K2CdN12 (C2/m)
functional: HSE
calculated largest gap near EF: 4.317 eV
calculated HOMO-LUMO energy gap ΔEHL: 4.317 eV

ZrSSe (P2/m), neutral Zr vacancy (next to 2 S and 4 Se), 24-atom cell
functional: DSH
calculated largest gap near EF: 1.268 eV
calculated HOMO-LUMO energy gap ΔEHL: 1.268 eV
observed: undoped ZrSSe (alloy, P-3m1): band gap 1.32 eV (optical absorption)

cubic HInO₂ (P2₁3, #198), cadmium incorporated on the indium sublattice, sublattice concentration 1/8
functional: HSE
calculated largest gap near EF: 2.665 eV
calculated HOMO-LUMO energy gap ΔEHL: 0.000 eV
total spin moment ms of the cell: 1 μB
highest spin moment of any atom: 0.172 μB
observed: undoped HInO2 (phase not stated): band gap 3.7 eV

defect antifluorite CoLi₆O₄, sulfur incorporated on the oxygen sublattice, sublattice concentration 1/16
functional: HSE
calculated largest gap near EF: 3.856 eV
calculated HOMO-LUMO energy gap ΔEHL: 3.856 eV
total spin moment ms of the cell: 12 μB
highest spin moment of any atom: 2.576 μB

monoclinic Al₂As₅Ga₆P₃ (Pm, #6), neutral gallium on the aluminum site (site 1 of 2), 32-atom host supercell
functional: DD-PBE0
calculated largest gap near EF: 1.642 eV
calculated HOMO-LUMO energy gap ΔEHL: 1.642 eV

Zr4SnSe10, Sc substituting for Zr (site 1 of 2) in a sheet, 25% Sc
functional: HSE
calculated largest gap near EF: 0.978 eV
calculated HOMO-LUMO energy gap ΔEHL: 0.000 eV

orthorhombic BrLuS (Pmmn, #59), chlorine incorporated on the sulfur sublattice, sublattice concentration 1/8
functional: r2SCAN+D3(BJ)-ATM
calculated largest gap near EF: 3.104 eV
calculated HOMO-LUMO energy gap ΔEHL: 0.000 eV

monoclinic magnesium cadmium zinc oxide Mg₄CdZnO₆ (C2/m, #12), neutral cadmium on the zinc site, 48-atom host supercell
functional: revPBE0
calculated largest gap near EF: 4.922 eV
calculated HOMO-LUMO energy gap ΔEHL: 4.922 eV

orthorhombic MgS₄SeZn₄ (Imm2, #44), lithium incorporated on the magnesium sublattice, sublattice concentration 1/5
functional: HSE
calculated largest gap near EF: 3.092 eV
calculated HOMO-LUMO energy gap ΔEHL: 0.000 eV

trigonal Ga₆In₂SSe₇ (P3m1, #156)
functional: HSE06+D3(BJ)
calculated largest gap near EF: 1.593 eV
calculated HOMO-LUMO energy gap ΔEHL: 1.593 eV

orthorhombic magnesium mercury sulfide Mg₃HgS₄ (Cmmm, #65), neutral sulfur vacancy (next to 1 Hg and 5 Mg), 32-atom host supercell
functional: HSE
calculated largest gap near EF: 1.828 eV
calculated HOMO-LUMO energy gap ΔEHL: 1.828 eV

wolframite-type gallium orthotantalate, yttrium incorporated on the tantalum sublattice, sublattice concentration 1/4
functional: GGA-PBEsol
calculated largest gap near EF: 3.518 eV
calculated HOMO-LUMO energy gap ΔEHL: 0.000 eV
observed: undoped GaTaO4 (P2/c): band gap 4.61 eV (powder, diffuse reflectance)

monoclinic BaBr₂HgO₂Pb (Cm, #8), neutral oxygen vacancy (4-fold site), 28-atom host supercell
functional: DD-r2SCANH
calculated largest gap near EF: 4.003 eV
calculated HOMO-LUMO energy gap ΔEHL: 4.003 eV

Cd2Hg2STe3 (Pmm2), neutral Hg vacancy (next to 4 Te), 32-atom cell
functional: BEEF-vdW
calculated largest gap near EF: 0.212 eV
calculated HOMO-LUMO energy gap ΔEHL: 0.000 eV

monoclinic distrontium silicate
functional: rMS-RPBEl
calculated largest gap near EF: 4.947 eV
calculated HOMO-LUMO energy gap ΔEHL: 4.947 eV

tetragonal In₂S₂Te (I4₁md, #109)
functional: r2SCAN+D3(BJ)-ATM
calculated largest gap near EF: 1.989 eV
calculated HOMO-LUMO energy gap ΔEHL: 1.989 eV

triclinic Al₃As₅In₄P₂ (P1, #1)
functional: HSE
calculated largest gap near EF: 1.521 eV
calculated HOMO-LUMO energy gap ΔEHL: 1.521 eV

tetragonal Ba₂FO₃Y (P4/nmm, #129)
functional: HISS
calculated largest gap near EF: 5.648 eV
calculated HOMO-LUMO energy gap ΔEHL: 5.648 eV

orthorhombic Ge₂Si₅Sn (Amm2, #38)
functional: HSE
calculated largest gap near EF: 0.373 eV
calculated HOMO-LUMO energy gap ΔEHL: 0.373 eV

ilmenite-type zinc metagermanate, phosphorus incorporated on the germanium sublattice, sublattice concentration 1/8
functional: GAM
calculated largest gap near EF: 2.105 eV
calculated HOMO-LUMO energy gap ΔEHL: 0.000 eV

rhombohedral C₂LiO₆Sc (R3̄, #148), neutral oxygen vacancy, 30-atom host supercell
functional: HSE
calculated largest gap near EF: 4.267 eV
calculated HOMO-LUMO energy gap ΔEHL: 4.267 eV

chalcopyrite magnesium silicon diphosphide (I4̄2d, #122), strontium incorporated on the magnesium sublattice, sublattice concentration 1/10
functional: DD-RSH-CAM
calculated largest gap near EF: 2.027 eV
calculated HOMO-LUMO energy gap ΔEHL: 2.027 eV
observed: undoped MgSiP2 (chalcopyrite, I-42d): band gap 2.34 eV (UV-vis-NIR transmittance)

monoclinic yttrium scandium nitride YScN₂ (P2/m, #10)
functional: HISS
calculated largest gap near EF: 1.522 eV
calculated HOMO-LUMO energy gap ΔEHL: 1.522 eV

monoclinic scandium aluminum nitride ScAlN₂ (P2/m, #10), cadmium incorporated on the aluminum sublattice (site 2 of 2), sublattice concentration 1/6
functional: r²SCAN
remark: doubtful: the moment doesn't fit the electron count, so bands are partly filled on this k-mesh
calculated largest gap near EF: 1.225 eV
calculated HOMO-LUMO energy gap ΔEHL: 0.000 eV